Crystal & Symmetry & System & Method & Remark & Result & observed \\
\hline
B₃AlP₃As & Amm2, No. 38 & at a pressure of 1.5 GPa & r2SCAN meta-GGA & - & a-axis lattice constant 3.377 Å; length of lattice vector b 6.902 Å; c 9.776 Å; crystal density 3.312 g cm⁻³; ⟨dNN⟩ 2.062 Å; min. As–1NN distance 2.034 Å & - \\
LuCoPO & P4/nmm, No. 129 & (001) biaxial strain, ε = +1.5% & r2SCAN meta-GGA & - & a-axis lattice constant 3.828 Å; c 7.633 Å; crystal density 8.338 g cm⁻³; ⟨dNN⟩ 2.197 Å; min. P–1NN distance 2.200 Å; longest P–neighbour distance in the first coordination sphere 2.200 Å & - \\
TiNbVW & F-43m, No. 216 & - & r2SCAN meta-GGA & - & a-axis lattice constant 6.335 Å; crystal density 9.811 g cm⁻³; ⟨dNN⟩ 2.743 Å; min. V–1NN distance 2.743 Å; longest V–neighbour distance in the first coordination sphere 2.743 Å & - \\
Sn₂GeSi & Pmm2, No. 25 & - & r2SCAN meta-GGA & - & a-axis lattice constant 4.241 Å; length of lattice vector b 4.297 Å; c 6.114 Å; crystal density 5.040 g cm⁻³; ⟨dNN⟩ 2.558 Å; min. Sn–1NN distance 2.607 Å & - \\
InGa₃P₃Sb & P3m1, No. 156 & - & r2SCAN meta-GGA & - & a-axis lattice constant 4.046 Å; c 13.37 Å; crystal density 4.720 g cm⁻³; ⟨dNN⟩ 2.428 Å; min. In–1NN distance 2.516 Å; longest In–neighbour distance in the first coordination sphere 2.561 Å & - \\
Ga₅P₃As₂ & C2, No. 5 & - & r2SCAN meta-GGA & - & a-axis lattice constant 12.37 Å; length of lattice vector b 5.536 Å; c 8.749 Å; crystal density 4.633 g cm⁻³; ⟨dNN⟩ 2.379 Å; lattice angle β of the conventional cell 135.0 deg & - \\
Na₃TaSe₄ & I-42m, No. 121 & at a pressure of 1.5 GPa & r2SCAN meta-GGA & - & a-axis lattice constant 6.349 Å; c 11.98 Å; crystal density 3.891 g cm⁻³; ⟨dNN⟩ 2.549 Å; min. Na–1NN distance 2.794 Å; longest Na–neighbour distance in the first coordination sphere 2.862 Å & - \\
Al₂PSb & P-4m2, No. 115 & (110) biaxial strain, ε = -1% & r2SCAN meta-GGA & - & a-axis lattice constant 4.110 Å; c 5.780 Å; crystal density 3.515 g cm⁻³; ⟨dNN⟩ 2.468 Å; min. P–1NN distance 2.421 Å; longest P–neighbour distance in the first coordination sphere 2.421 Å & - \\
ZnRhF₆ & R-3, No. 148 & (0001) biaxial strain, ε = +1.6% & r2SCAN meta-GGA & - & a-axis lattice constant 5.058 Å; c 13.50 Å; crystal density 4.699 g cm⁻³; ⟨dNN⟩ 1.932 Å; min. Rh–1NN distance 1.920 Å; longest Rh–neighbour distance in the first coordination sphere 1.920 Å & - \\
YMoN₃ & Ama2, No. 40 & (010) biaxial strain, ε = -1.5% & r2SCAN meta-GGA & - & a-axis lattice constant 3.685 Å; length of lattice vector b 14.67 Å; c 5.324 Å; crystal density 5.235 g cm⁻³; ⟨dNN⟩ 1.938 Å; min. N–1NN distance 1.772 Å & - \\
GaNbO4 & C2/m & - & HSE06 hybrid DFT & - & a-axis lattice constant 12.48 Å; length of lattice vector b 3.784 Å; c 6.606 Å; crystal density 5.068 g cm⁻³; ⟨dNN⟩ 1.876 Å; lattice angle β of the conventional cell 107.9 deg & a = 12.66, b = 3.792, c = 6.615 Å (diffraction, on the paper's own axes) \\
MgTaRu₂ & P4/mmm, No. 123 & - & r2SCAN meta-GGA & - & a-axis lattice constant 3.128 Å; c 6.255 Å; crystal density 11.05 g cm⁻³; ⟨dNN⟩ 2.692 Å & - \\
tetragonal scheelite BiVO₄ & - & [001] axis strained uniaxially by +1% & r2SCAN meta-GGA & - & a-axis lattice constant 5.107 Å; c 11.74 Å; crystal density 7.029 g cm⁻³; ⟨dNN⟩ 1.840 Å; min. Bi–1NN distance 2.425 Å; longest Bi–neighbour distance in the first coordination sphere 2.491 Å & unstrained BiVO4 (pucherite, Pbcn): density = 6.63 g/cm³ (calculated from unit cell, X-ray); unstrained BiVO4 (tetragonal scheelite type, I41/a): a = 5.147, c = 11.722 Å \\
MgZn₄Se₂Te₃ & I-4m2, No. 119 & - & HSE06 hybrid DFT & - & a-axis lattice constant 4.269 Å; c 29.93 Å; crystal density 5.031 g cm⁻³; ⟨dNN⟩ 2.589 Å; min. Mg–1NN distance 2.585 Å; longest Mg–neighbour distance in the first coordination sphere 2.585 Å & - \\
K₂BeGeTe₄ & I-4, No. 82 & - & r2SCAN meta-GGA & - & a-axis lattice constant 7.755 Å; c 9.017 Å; crystal density 4.105 g cm⁻³; ⟨dNN⟩ 2.739 Å; min. Te–1NN distance 2.453 Å; longest Te–neighbour distance in the first coordination sphere 2.618 Å & - \\
Mg₄CdSe₅ & R3m, No. 160 & - & r2SCAN meta-GGA & - & a-axis lattice constant 4.233 Å; c 51.80 Å; crystal density 3.746 g cm⁻³; ⟨dNN⟩ 2.581 Å & - \\
LaBrI₂ & Cmcm, No. 63 & - & HSE06+D3 & - & a-axis lattice constant 4.344 Å; length of lattice vector b 14.16 Å; c 9.941 Å; crystal density 5.135 g cm⁻³; ⟨dNN⟩ 3.125 Å; min. I–1NN distance 3.299 Å & - \\
Zr₂Si₂TeSe & P4mm, No. 99 & (110) biaxial strain, ε = +1% & r2SCAN meta-GGA & - & a-axis lattice constant 3.644 Å; c 9.607 Å; crystal density 5.795 g cm⁻³; ⟨dNN⟩ 2.729 Å; min. Zr–1NN distance 2.766 Å; longest Zr–neighbour distance in the first coordination sphere 2.950 Å & - \\
GeSi3 & P-4m2 & -0.75% biaxial strain in the (001) plane & r2SCAN meta-GGA & - & a-axis lattice constant 3.855 Å; c 5.515 Å; crystal density 3.179 g cm⁻³; ⟨dNN⟩ 2.362 Å; min. Si–1NN distance 2.354 Å; longest Si–neighbour distance in the first coordination sphere 2.386 Å & - \\
CoWF₆ & R-3, No. 148 & - & DFT (PBEsol) & doubtful & a-axis lattice constant 5.219 Å & - \\
CsCl-type ScAg & - & - & DFT (PBEsol) & - & a-axis lattice constant 3.383 Å; crystal density 6.553 g cm⁻³; ⟨dNN⟩ 2.930 Å; average distance from Ag to its 8 nearest neighbors 2.930 Å & a = 3.412 Å (CsCl type, 298 K) \\
Au₄AgIn & C2/m, No. 12 & - & DFT (PBEsol) & - & a-axis lattice constant 4.979 Å; length of lattice vector b 8.942 Å; c 4.980 Å; crystal density 15.94 g cm⁻³; ⟨dNN⟩ 2.896 Å; lattice angle β of the conventional cell 108.3 deg & - \\
SrMgAu₂Sn & I-4m2, No. 119 & - & r2SCAN meta-GGA & - & a-axis lattice constant 4.482 Å; c 12.03 Å; crystal density 8.584 g cm⁻³; ⟨dNN⟩ 2.897 Å & - \\
BiMoN3 & Cmcm & - & DFT (PBEsol) & - & a-axis lattice constant 3.534 Å; length of lattice vector b 13.16 Å; c 6.091 Å; crystal density 8.134 g cm⁻³; ⟨dNN⟩ 1.932 Å & - \\